First-principles data

When SrPbTi2O6 in Amm2 is calculated with GGA-PBEsol, the volume is 12 Å³ per atom. We ran PBE+D3(BJ) on AlB2As3 in P-6m2 and found that its density of states within about 0.4 eV of the Fermi level is 0.260 states/eV per atom. We ran HSE06@PBE on a 2D sheet of InSe (in-plane strain: -1.5%, biaxial) and found that its electron affinity is 3.8 eV. When tetragonal HfO2 is calculated with r2SCAN meta-GGA, the shear modulus (Hill average) is 64.36 GPa, the Young's modulus (Hill average) is 174.6 GPa, the energy relative to the Pca21 structure is 27.37 meV/atom and the Poisson's ratio (Hill average) is 0.357. Experiment gives HfO2 (P21/c) a shear modulus of 109.2 GPa (powder, sonic resonance at room temperature). Experiment gives HfO2 (phase not stated) a Young's modulus of 220 GPa and a Poisson's ratio of 0.25 (bulk value). When a 2D sheet of HfPt3Se8 (in-plane strain: +0.8%, biaxial) is calculated with GGA-PBEsol, the electron affinity is 4.7 eV. When elpasolite Cs2LiYCl6 (+1% uniaxial deformation along [110]) is calculated with PET-MAD-S 1.6 (machine-learned potential), the volume is 29 Å³ per atom. When unstrained Cs2LiYCl6 (Fm-3m) is measured, the volume is 28.82 Å³/atom (diffraction). When 2H-SiC in P63mc (biaxially strained by +1.5% in the (0001) plane, cell otherwise fixed) is calculated with GGA-PBEsol (remark: without LO-TO splitting), the highest zone-center phonon frequency is 808 cm⁻¹. When unstrained SiC (3-layer polytype, F-43m) is measured, the highest zone-centre phonon is 795 cm⁻¹ (Raman). We ran MACE-MPA-0 (machine-learned potential) on Hg2SeTe in P3m1 and found that its formation energy is -0.2 eV per atom. When rock salt AgF in Fm-3m (biaxially strained by +2.25% in the (001) plane, cell otherwise fixed) is calculated with WC (remark: doubtful), the density of states within about 0.2 eV of the Fermi level is 0.167 states/eV per atom. When a sheet of CoBr2 is calculated with HSE06 hybrid DFT, the largest spin moment on one atom is 2.626 μB. When Ni2In3 in P-3m1 is calculated with GGA-PBE, the formation energy is -0.2 eV per atom. Experiment gives it a formation enthalpy of -103.6 kJ/mol (298.15 K, experimental value quoted from Schmid). We ran PBE+D3(BJ) on WMoS2Se2 in Cm (+0.5% (100) biaxial strain) and found that its calculated smallest direct gap is 0.995 eV. In the lab, WMoS2Se2 (alloy, P63/mmc) shows an optical gap of 1.74 eV (nanostructure, UV-Vis absorbance). When Ga2TeSe in P3m1 (+2.4% biaxial strain in the (0001) plane) is calculated with PBE+D3(BJ), the lattice constant a is 4.032 Å, the lattice constant c is 31.85 Å, the density is 5.125 g/cm³, the mean distance to the nearest neighbour is 2.533 Å, the shortest distance from Ga to its first shell of neighbours is 2.445 Å and the longest distance from Ga to its first shell of neighbours is 2.666 Å. When ScCu2AlO4 in P2/m is calculated with MACE-MPA-0 (machine-learned potential), the bulk modulus is 148 GPa. When Pb2GeSn in R3m is calculated with GGA-PBE, the density of states within about 0.2 eV of the Fermi level is 0.275 states/eV per atom, the shear modulus (Hill average) is 12.32 GPa, the Young's modulus (Hill average) is 32.82 GPa, the elastic constant C11 is 48.28 GPa, the elastic constant C12 is 24.95 GPa and the elastic constant C13 is 22.75 GPa. When PtCoNi6 in P4/mmm is calculated with GGA-PBEsol, the density of states within about 0.2 eV of the Fermi level is 1.460 states/eV per atom, the spin polarisation near the Fermi level is -71.31 % and the largest spin moment on one atom is 1.768 μB. We ran AM05 on TiAl in P-6m2 (remark: doubtful) and found that its net magnetic moment is 0.0 μB per atom. We ran GGA-PBE on CSi3 in P-3m1 and found that its density of states within about 0.2 eV of the Fermi level is 0.178 states/eV per atom. We ran GGA-PBE on Na2MoO4 in Fd-3m (+0.75% (111) biaxial strain) and found that its static dielectric constant is 7. Experimentally, unstrained Na2MoO4 (Fd-3m) has a static permittivity of 4.1 (ceramic, microwave, 13.394 GHz). When SnSi4C5 in P3m1 (uniaxially strained by +4.5% along [11-20], zero transverse strain) is calculated with HSE06@PBE, the calculated band gap is 1.7 eV. When Cs2Cd3N2Se in P6/mmm is calculated with PET-OMat-S+D3(BJ) (machine-learned potential), the formation energy is 0.2 eV per atom. When LiInAuSn in F-43m is calculated with optB88-vdW (remark: doubtful: it includes the strain energy of another functional's geometry), the formation energy is -0.2 eV per atom. When HfTiO4 in Pc (on the lattice of HfZrO4) is calculated with GGA-PBE, the mean distance to the nearest neighbour is 1.943 Å and the mean distance from the Ti site to its 7 nearest neighbours is 2.174 Å. When Au4Ag2Pd3Sb3 in P3m1 is calculated with r2SCAN meta-GGA, the density of states within about 0.4 eV of the Fermi level is 0.475 states/eV per atom.